Q: What does DFT-LDA give for monoclinic C5H5Br5 (space group No. 14) (at a pressure of 4 GPa)?
A: The calculated lowest direct band-gap energy E_dir is 3.223 eV.

Q: What does rMS-RPBEl give for infinite-layer SrCuO2 (under uniaxial strain of -0.75% in the [001] direction)?
A: The cell volume per atom is 13.7 A^3/atom.

Task: estimate the r2SCAN+SOC result for tetragonal YPd5Al4 (space group No. 123).
Answer: cell volume per atom 15.5 A^3/atom

Q: What does PBEsol+SOC give for Heusler FeCo2Ge (space group Fm-3m) (-1% biaxial strain in the (001) plane)?
A: The net magnetization is 1.32 μB/atom.
Measurements on unstrained FeCo2Ge (Heusler, Fm-3m) find a saturation moment per atom of 1.48 μB.

Q: What does r2SCAN+rVV10 give for gamma-gallium monoselenide (at a pressure of 4.5 GPa)?
A: The calculated lowest direct band-gap energy E_dir is 1.491 eV.
Experimentally, GaSe (R3m) at ambient pressure has a band gap of 2.0 eV.

Q: What does PET-OMat-S+D3(BJ) (machine-learned potential) give for TeO2 (space group P42/mbc)?
A: The cell volume per atom is 16.1 A^3/atom.
When TeO2 (P41212) is measured, the volume is 14.66 Å³/atom (diffraction).

Q: What does r2SCAN meta-GGA give for monoclinic SrNiP6 (space group No. 12)?
A: The average distance from the Ni site to its 4 nearest neighbors is 2.242 Å.

Task: estimate the TM result for triclinic Ta3WAs4 (space group No. 2) (remark: doubtful: it includes the strain energy of another functional's geometry).
Answer: ΔE relative to the Cc configuration 2.444 meV/atom

Task: estimate the SCAN+rVV10 result for Ge3Sc2Se3Te3 (space group R3m).
Answer: density of states within about 0.4 eV of the Fermi energy 0.200 states/eV per atom

Task: estimate the DFT (PBEsol) result for Mn5Cu (space group Cmmm).
Answer: transverse acoustic velocity vT in polycrystalline form 3.601 km/s and elastic Debye temperature θD 537.0 K

Q: What does DFT (PBEsol) give for monoclinic Sc5GaN6 (space group No. 12) ((001) biaxial strain, ε = +2%)?
A: The strain energy per atom is 12.52 meV/atom and the average in-plane stress (tensile positive) is 9.062 GPa.

Q: What does HSE06 hybrid DFT give for monoclinic CsRbCu6Se4 (space group No. 8)?
A: The calculated lowest direct band-gap energy E_dir is 1.099 eV.

Q: What does PBEsol+DMFT give for orthorhombic TiWMoCo (space group No. 44) ([010] axis strained by +1%, remaining dimensions unchanged)?
A: The calculated E_gap is 0.00 eV.

Q: What does DFT (PBEsol) give for tetragonal CsNaBr2 (space group No. 129) ((001) biaxial strain, ε = +0.75%)?
A: The cell volume per atom is 38.0 A^3/atom.

Q: What does HSE06 hybrid DFT give for orthorhombic Pb3S2Te (space group No. 71)?
A: The calculated lowest direct band-gap energy E_dir is 0.721 eV.

Task: estimate the MS-B86bl result for orthorhombic TiV2CrN4 (space group No. 65).
Answer: net magnetization 0.58 μB/atom